Simulation summary

tetragonal BaCo2As2 [I4/mmm] | GGA-PBEsol | lattice constant a 3.821 Å | lattice constant c 12.77 Å | density 7.213 g/cm³ | mean distance to the nearest neighbour 2.500 Å | shortest distance between two atoms 2.297 Å [observed: a = 3.957, c = 12.67 Å (ThCr2Si2-type body-centred tetragonal, diffraction)]